DFT results

| formula | symmetry | case | functional | remark | volume per atom [Å3/atom] | experiment |
|---|---|---|---|---|---|---|
| MnFe₂Pd | P6̄m2 | - | GGA-PBE | doubtful | 12.3 | - |
| MgZn₂Te₃ | P6₃mc | - | MACE-MPA-0 (machine-learned potential) | - | 31.5 | - |
| LaPb2TaO6 | R3 | R3 order with 59% unlike pairs | GGA-PBEsol | - | 15.5 | - |
| ordered Ge₀.₅Si₀.₅O₂ | Cmmm | -0.75% biaxial strain in the (001) plane | PET-OMat-S (machine-learned potential) | - | 8.8 | - |
| TaNbCN | Cm | at 3 GPa | PET-OMAD-S (machine-learned potential) | - | 10.8 | - |
| AlInGa₂Sb₄ | P222 | - | PET-OMat-S (machine-learned potential) | - | 25.2 | - |
| Ni₃Ag₃Sn₂ | Pm | +1.2% biaxial strain in the (001) plane | PET-OMat-S (machine-learned potential) | - | 16.4 | - |
| Sb₂SeTe₂ | C2/m | - | GGA-PBEsol | - | 29.8 | Sb2SeTe2 (R-3m): volume 30.32 Å³/atom (302 K, diffraction) |